formula, symmetry, case, theory, remark, result, expt.
Sn3Si13, Cm, "neutral Si vacancy (site 6 of 13), 48-atom cell, Si-rich", PET-MAD-S 1.6 (machine-learned potential), -, formation energy 1.33 eV, -
GdAgSi, P-62m, "(10-10) surface, 18.1 Å film", PBEsol, -, net magnetic moment 2.34 μB/atom, -
AgInS2, Pna21, "(100) surface, 14.0 Å film", PBEsol, -, calculated smallest direct gap 0.704 eV, "bulk AgInS2 (Pna21): band gap 1.98 eV (300 K, polarized electroreflectance)"
Ir₃Co₃Cr₂, "Fmmm, no. 69", -, r2SCAN+rVV10, doubtful: the cell and its end members may not have kept one structure, energy of mixing from CrIr3 and CrCo3 in the Pm-3m structure -100.7 meV/atom, -
Al₃Co₂(101̄1) surface, "R3̄m, no. 166", 4.7 Å thick film, PBEsol, doubtful, spin polarisation near the Fermi level -30.88 %, -
full-Heusler BiAuSr₂(110) surface, -, 11.1 Å thick film, PBEsol, -, electron affinity 2.95 eV, -
MoW₂Ta₃(100) surface, "P2/m, no. 10", 11.2 Å thick film, HSE06, -, calculated band gap 0.00 eV, -
ordered In₀.₆₂₅Ga₀.₁₂₅Al₀.₂₅As, "Pm, no. 6", "V_{In} (q = 0) (site 1 of 5), 32-atom supercell, elemental reference states", PBEsol, doubtful, formation energy 3.12 eV, -
Cu₂ScCaGe₂, "P3̄m1, no. 164", "Cu_{Sc} (q = 0), 24-atom supercell, elemental reference states", PBEsol, -, formation energy 2.73 eV, -
Pt₂SnTiS₈, "P3m1, no. 156", "V_{Pt} (q = 0) (site 2 of 2), 36-atom supercell, elemental reference states", r2SCAN+rVV10, -, formation energy 5.07 eV, -
CoCrP, "Pnma, no. 62", "Se_{P}, 1 out of 8", PBEsol, -, substitution energy 2.14 eV, -
Zr2Ti3CrN6, Amm2, "neutral N vacancy (site 5 of 6), 24-atom cell", PBEsol+DMFT, -, largest lasting moment of a d shell in the paramagnet 3.582 μB; largest instantaneous moment of a d shell 3.804 μB, -
HfFeAl5, P4/mmm, "Co substituting for Fe, 1 in 4", r²SCAN, -, lattice constant a 4.083 Å; lattice constant c 6.650 Å; mean distance from the doped site to its 8 nearest neighbours 2.417 Å; change in volume per atom -0.188 %, -
InAg₂Y₅, "I4/mcm, no. 140", -, vdW-DF-cx, -, density of states within about 0.4 eV of the Fermi level 1.264 states/eV per atom, -
CuCa₂Ge₂(010) surface, "C2/m, no. 12", 6.5 Å thick film, PBEsol, -, density of states within about 0.2 eV of the Fermi level 0.679 states/eV per atom, -
InYSe₂, "R3̄m, no. 166", "V_{Se} (q = 0), 28-site supercell", r²SCAN, -, mean outward shift of the defect site's first shell of neighbours -0.409 Å; largest shift of a host atom 0.927 Å, -
Zn₂Cu₂PdTi₂, "R3̄m, no. 166", "Zn_{Pd} (q = 0), 28-site supercell", r²SCAN, -, density of states within about 0.4 eV of the Fermi level 0.425 states/eV per atom; spin polarisation near the Fermi level 4.55 %; net spin moment of the cell 4.769 μB; largest spin moment on one atom 0.514 μB, -
TlCsF₂(001) surface, "C2/m, no. 12", 16.2 Å thick film, HSE06, -, calculated band gap 4.93 eV, -
Nb₆Mg₃O₁₁, "P3̄m1, no. 164", "Mo_{Nb}, 1 out of 12", HSE06, -, calculated widest gap near the Fermi level 1.014 eV; calculated gap between filled and empty levels 1.014 eV; net spin moment of the cell 1 μB; largest spin moment on one atom 0.683 μB, -
CoIr(112̄0) surface, "P6̄m2, no. 187", 5.3 Å thick film, SevenNet-0 (machine-learned potential), -, surface energy 2.67 J/m2, -
beryllium diphosphide (BeP₂), "C2/c, no. 15", "Ga_{Be} (site 2 of 2), 1 out of 8", r²SCAN, -, lattice constant a 10.12 Å; lattice constant b 10.10 Å; lattice constant c 7.980 Å; mean distance from the doped site to its 4 nearest neighbours 2.317 Å; change in volume per atom 2.382 %, -
K₄H₄Se₂Mo₅O₂₃, "C2, no. 5", "F_{O} (site 1 of 24), 1 out of 46", PBEsol, -, lattice constant a 19.51 Å; lattice constant b 10.18 Å; lattice constant c 11.78 Å; mean distance from the doped site to its 2 nearest neighbours 1.453 Å; change in volume per atom -0.234 %, -
SnVHf₁₀Sb₄, "C2, no. 5", "W_{Hf} (6-fold site), 1 out of 20", r²SCAN, -, density of states within about 0.4 eV of the Fermi level 0.700 states/eV per atom, -
Bi₄AuPd₂, "R3̄m, no. 166", -, r²SCAN, -, calculated band gap 0.00 eV, -